P substituting for O (site 2 of 3) in KInGe2O6 (C2/c) (1 in 24) was studied in r2SCAN, where its total spin magnetic moment of the cell equals 1 Bohr magnetons and its highest spin moment of any atom equals 0.440 Bohr magnetons.

Experimentally, BaAl2O4 (P63) has a band gap of 5.8 eV (approximate). BaAl2O4 (P6322) was studied in DD-RSH-CAM, where its calculated maximum bandgap in the neighbourhood of the Fermi energy equals 7.822 eV and its calculated electronic gap between occupied and empty levels equals 7.822 eV.

Al2CrNb3C2 (11-20) (P3m1) (4.6-Å-thick slab) was studied in r2SCAN, where its calculated energy band gap equals 0.0 eV.

Within r2SCAN, substitutional Pt on the Al site (site 4 of 7) in Al4Mo (Cm) (site fraction 1/24) is found to have a substitutional energy of -1.0 eV.

Ni2MoSi2 (100) (P4/mbm) (6.7-Å-thick slab) was studied in HISS, where its calculated energy band gap equals 0.0 eV.

As measured, bulk ZnBaOS (Cmcm) has an optical gap of 3.9 eV (give or take 0.3, at an unstated temperature, by diffuse-reflectance spectroscopy). Within HSE06, ZnBaOS (100) (Pca2_1) (12.5-Å-thick slab) is found to have a calculated energy band gap of 3.2 eV.

A (110)-oriented slab of Pd3PtW2 (thickness: approx. 9 Å, indexing: ordered cell, substitution: Ag for outermost Pd) was studied in HSE06, where its DOS within ~0.2 eV of EF equals 0.402 states/eV per atom.

A neutral Pt vacancy defect (next to 10 Pt and 2 Sb) in Pt8Sb (I4/mmm) (27 atoms per supercell) was studied in MS1, where its DOS within ~0.4 eV of EF equals 0.872 states/eV per atom.

Ni3Co4Ru (Pmm2) was studied in r2SCAN (remark: doubtful; without LO-TO splitting), where its maximum zone-center phonon frequency (no LO-TO splitting) equals 269 cm⁻¹.

Within HSE06, Bi2SrO4 (C2/m) is found to have a calculated maximum bandgap in the neighbourhood of the Fermi energy of 3.721 eV and a calculated electronic gap between occupied and empty levels of 3.721 eV.

In experiments on undoped BaS (NaCl type, Fm-3m), the band gap is 3.81 eV (single crystal, 2 K, indirect, X conduction band to Γ valence band). Within HSE12, neutral interstitial S in BaS (R-3m) (+0.8% biaxial strain in the (111) plane, 32-atom supercell) is found to have a calculated maximum bandgap in the neighbourhood of the Fermi energy of 3.132 eV and a calculated electronic gap between occupied and empty levels of 3.132 eV.

Within r2SCAN, Pd3In (Pm-3m) is found to have a V/N of 16 Å³ per atom.

Mo5V2 (C2/m) was studied in MACE-MPA-0 (machine-learned potential), where its shear modulus (VRH average) equals 99.69 GPa, its modulus of elasticity (Hill average) equals 268.6 GPa, its Hill-averaged Poisson ratio equals 0.347, its speed of sound (longitudinal, polycrystalline) equals 6.831 km/s, its polycrystalline shear wave velocity equals 3.305 km/s and its Debye characteristic temperature from elastic data equals 447.2 K.

Substitutional Al on the W site in orthorhombic WP2 (8.33% Al doping) was studied in r2SCAN, where its cell length a equals 3.208 Å, its cell parameter along the b axis equals 11.19 Å, its length of lattice vector c equals 4.983 Å, its average distance from the dopant site to its 7 nearest neighbors equals 2.555 Å and its volume change per atom equals 0.792 %.

Within HISS, MnNb5 (P4/mmm) is found to have a calculated energy band gap of 0.0 eV.

Within PET-OMat-S (machine-learned potential), a neutral Au interstitial in YAu2Si2 (I4/mmm) (25-atom cell, from the pure elements) is found to have an energy of formation of 2.1 eV.

A two-dimensional structure of W2S3Te (C2/m) (layer count 2) was studied in HISS, where its calculated smallest direct gap equals 2.098 eV and its hole eff. mass (directional harmonic avg.) equals 0.660 m₀.

Cr3Zn2O8 (100) (C2/m) (4.7-Å-thick slab) was studied in HSE06 (remark: doubtful), where its calculated energy band gap equals 1.8 eV.

Within vdW-DF3-opt1, LaAg3Zn2 (P6/mmm) is found to have a DOS within ~0.4 eV of EF of 0.558 states/eV per atom.

Substitutional W on the Zr site in AuNi2Zr2 (P4/mbm) (site fraction 1/12) was studied in PBEsol, where its DOS within ~0.4 eV of EF equals 0.713 states/eV per atom.

Zr substituting for Nb in 1T-NbTe2 (P-3m1) (1 in 9) was studied in r2SCAN+D3(BJ), where its cell length a equals 3.715 Å, its length of lattice vector c equals 6.803 Å, its average distance from the dopant site to its 6 nearest neighbors equals 2.845 Å and its volume change per atom equals 0.775 %.

Within PBEsol, Cu2Sb3 (10-11) (R-3c) (8.4-Å-thick slab) is found to have an average nearest-neighbor distance of 2.533 Å, a geometric slab thickness excluding atomic radii of 6.688 Å and a minimum nearest-neighbour distance of 2.472 Å.

Substitutional S on the Cl site in CdCsCl2Br (P4/mmm) (site fraction 1/12) was studied in PBEsol, where its total spin magnetic moment of the cell equals 1 Bohr magnetons and its highest spin moment of any atom equals 0.613 Bohr magnetons.

Within rVV10, Hf4S3Se4Te (Pm) is found to have a calculated electronic gap between occupied and empty levels of 0.000 eV.